| compound | space group | system | theory | remark | result | experiment |
|---|---|---|---|---|---|---|
| MgZn5SeTe5 | No. 156 | - | r2SCAN meta-GGA | - | direction-averaged hole mass m_h (harmonic mean) 0.288 m₀ | - |
| tetragonal AgGaS2 | - | biaxially strained by -1.6% in the (100) plane | evGW0@r2SCAN | - | theoretical bandgap 2.4 eV | unstrained AgGaS2 (I-42d): band gap = 2.7 eV (77 K, photoluminescence excitation) |
| Pb2ScTaO6 | No. 123 | - | vdW-DF-C09 | doubtful | conduction-band effective mass 0.44 m₀ | - |
| C4MnNO5 | No. 15 | - | rVV10 | - | volume 15 Å³ per atom | - |
| LiC2N3 | No. 63 | - | DFT-LDA | doubtful | conduction-band effective mass 1.06 m₀ | - |
| GaInPAs | I-4m2 | - | GW (G₀W₀@r2SCAN) | - | theoretical bandgap 1.0 eV | - |
| BaCu2O2 | I41/amd | - | rigid-ion Morse (force field) | doubtful: it relaxed to a cell whose proportions differ from the given one's by over 8% | volume 16 Å³ per atom | volume = 16.48 Å³/atom (diffraction) |
| WCr2PtP | P4/mmm | - | WC | doubtful: it includes the strain energy of another functional's geometry | formation energy from the elements 0.6 eV per atom | - |
| Fe4Pt5Ni | No. 123 | at 1.5 GPa | BEEF-vdW | - | net magnetic moment μ 1.4 μB per atom | - |
| Si2CO6 | No. 5 | biaxially strained by +1.5% in the (001) plane | DFT (PBEsol) | - | volume 11 Å³ per atom | - |
| Ag2Fe2TiSe6 | No. 162 | - | PBEsol+DMFT | - | largest long-lived d-shell local moment in the paramagnetic state 0.770 Bohr magnetons; largest instantaneous d-shell moment m_inst 1.730 Bohr magnetons; quasiparticle mass renormalisation 1.857 | - |
| NaBiAg2Cl6 | R3 | at 6 GPa | DFT (PBEsol) | - | conduction-band effective mass 0.86 m₀ | - |
| Ba2SrTa2O8 | No. 166 | - | DFT (PBEsol) | - | volume 17 Å³ per atom | - |
| Zr2MoSiC4 | No. 156 | - | vdW-DF3-opt2 | - | average DOS within approximately ±0.2 eV of the Fermi level 0.397 states/eV per atom | - |
| Ba3Ti2O3S4 | P63 | - | r2SCAN+rVV10 | - | direction-averaged hole mass m_h (harmonic mean) 4.069 m₀ | - |
| Li3CuBr6 | No. 146 | - | BEEF-vdW | - | theoretical bandgap 0.2 eV | - |
| ScIrCoSi | No. 216 | - | r2SCAN meta-GGA | - | compression modulus 192 GPa | - |
| CsAuTe | No. 63 | - | r2SCAN meta-GGA | - | direction-averaged hole mass m_h (harmonic mean) 0.683 m₀ | - |
| TaCu5 | No. 189 | - | PET-OMat-S (machine-learned potential) | - | volume 13 Å³ per atom | - |
| Pt | No. 225 | - | DFT-LDA | - | volume 15 Å³ per atom | volume = 15.08 Å³/atom (diffraction) |
| Pd3Se4 | No. 12 | under uniaxial strain of -1% in the [100] direction | GAM | - | theoretical bandgap 0.0 eV | - |
| GeBiGaTe4 | - | 2D form | PET-OMAD-S (machine-learned potential) | - | formation energy from the elements -0.1 eV per atom | - |
| Pb2CdS2Se | C2/m | - | DFT-LDA | doubtful: the gap is so narrow that the bands may be inverted | conduction-band effective mass 0.16 m₀ | - |
| MgSbSe2I | No. 12 | - | DFT (PBEsol) | - | direction-averaged hole mass m_h (harmonic mean) 0.946 m₀ | - |
| HfFe4Al8 | No. 139 | at 2.5 GPa | DFT (PBEsol) | - | net magnetic moment μ 0.4 μB per atom | - |
| Ca4NiPd3Zn2 | No. 5 | - | r2SCAN+rVV10 | - | volume 20 Å³ per atom | - |
| Mn6FeInO2 | No. 225 | - | r2SCAN meta-GGA | - | ρ 6.417 g cm⁻³; mean NN distance 2.219 Å; lattice constant a 8.198 Å; average In-site bond length (12 nearest neighbors) 2.899 Å | - |
| LiHg2TlS4 | No. 121 | - | DFT-LDA | - | volume 24 Å³ per atom | - |
| TiAlS3 | No. 62 | - | r2SCAN meta-GGA | - | average DOS within approximately ±0.4 eV of the Fermi level 0.325 states/eV per atom; near-E_F spin polarization 99.19 %; highest spin moment of any atom 0.901 Bohr magnetons | - |
| Cd5ZnS3Se3 | No. 156 | - | WC | - | theoretical smallest direct gap 0.516 eV | - |
| BS | No. 42 | using the BSe cell parameters | DFT-LDA | - | direction-averaged hole mass m_h (harmonic mean) 1.093 m₀ | unstrained BS (R-3m): hole mass = 0.93 m_e (in the basal plane, 295 K, micro-ARPES) |
| N | No. 194 | at 1 GPa | rev-vdW-DF2 | - | volume 18 Å³ per atom | - |